When SrPtP2 (space group P2/m, no. 10) is calculated with hybrid DFT (HSE06), the calculated band gap is 0.0 eV.
We ran r2SCAN+rVV10 on Tl2TeBr6 (space group P4/mnc, no. 128) and found that its calculated minimum direct energy gap is 2.41 eV and its bandgap calculated with spin–orbit coupling (SOC) is 2.04 eV. Experimentally, it has an optical gap of 2.06 eV (optical).
When FrOH·H2O (space group Amm2, no. 38) is calculated with DFT (r2SCAN), the calculated band gap is 4.4 eV.
When Mg2ZnInGa (space group P21/m, no. 11) is calculated with DFT (r2SCAN), the average Bader volume of Mg is 7.8 Å3, the average Bader volume of Zn is 23.1 Å3, the average Bader volume of In is 37.0 Å3 and the average Bader volume of Ga is 27.3 Å3.
We ran DFT (r2SCAN) on RbMgScO3 (space group Cmcm, no. 63) and found that its electron effective mass along c is 0.89 m₀, its effective electron mass in the a direction is 0.91 m₀ and its effective mass of electrons along the crystallographic b axis is 1.6 m₀.
When CaYIr4Ge4 (space group P4/mmm, no. 123) is calculated with DFT (r2SCAN), the DOS at the Fermi level (SOC included) is 0.32 per eV per atom.
When Mg14HfBi (space group P-6m2, no. 187) is calculated with DFT (r2SCAN), the interband ε2 at 0.5 eV is 115, the interband ε2 at 0.75 eV is 98, the interband ε2 at 1 eV is 57, the interband ε2 at 1.25 eV is 51, the interband ε2 at 1.5 eV is 37 and the interband ε2 at 2 eV is 23.
When ZrRu2Zn (space group P4/mmm, no. 123) is calculated with DFT (r2SCAN), the average Bader volume of Zr is 12.1 Å3, the average Bader volume of Ru is 18.3 Å3 and the average Bader volume of Zn is 12.3 Å3.
When Zr2NiSn (space group P21/m, no. 11) is calculated with DFT (r2SCAN), the NN Ni–Sn separation is 2.62 angstrom and the NN Zr–Ni separation is 2.66 angstrom.
We ran DFT (r2SCAN) on TiFeCo2 (space group P4/mmm, no. 123) and found that its plasma frequency ωp is 4.17 eV, its rms band velocity at the Fermi level is 4.92 ×10⁵ m/s, its ρ·λ is 14.4 ×10⁻¹⁶ Ω m², its smallest intraband plasma frequency is 3.88 eV, its maximum Drude plasma frequency is 4.69 eV and its best-axis ρλ is 11.4 ×10⁻¹⁶ Ω m².
When Tl2MnBr4Cl (space group P4/mmm, no. 123) is calculated with r2SCAN+U+rVV10, the modulus of the Mn atomic spin moment with SO coupling is 4.02 μ_B and the total spin magnetic moment with spin-orbit coupling is 4.01 μB per formula unit.
We ran r2SCAN shifted to the HSE06 gap on cadmium metasilicate (space group C2/c, no. 15) and found that its direct optical absorption onset E_onset at 1 μm⁻¹ is 5.04 eV, its calculated optical absorption onset relative to Eg is 0.59 eV, its direct optical absorption onset E_onset at 10 μm⁻¹ is 6.20 eV, its direct absorption coefficient at 589 nm is 0.00 per μm and its ideal PCE at 0.5 μm absorber thickness (direct transitions only) is 0.0 %.
When Tl2SrNpS4 (space group P2/m, no. 10) is calculated with hybrid DFT (HSE06), the calculated band gap is 1.4 eV.
When MgPdPt2 (space group P4/mmm) is calculated with DFT (r2SCAN), the volume per atom is 15 Å3/atom.
We ran DFT (r2SCAN) on ZrAu4In (space group Cmmm) and found that its average Bader volume of Zr is 13.3 Å3, its average Bader volume of Au is 20.8 Å3 and its average Bader volume of In is 15.6 Å3.
We ran DFT (r2SCAN) on Y2RhPdGa4 (space group Amm2, no. 38) and found that its partial DOS of Y 4d states at EF per eV and Y atom is 0.74, its partial DOS of Rh 4d states at EF per eV and Rh atom is 0.52, its partial DOS of Pd 4d states at EF per eV and Pd atom is 0.19, its partial DOS of Ga 4s states at EF per eV and Ga atom is 0.040 and its partial DOS of Ga 4p states at EF per eV and Ga atom is 0.38.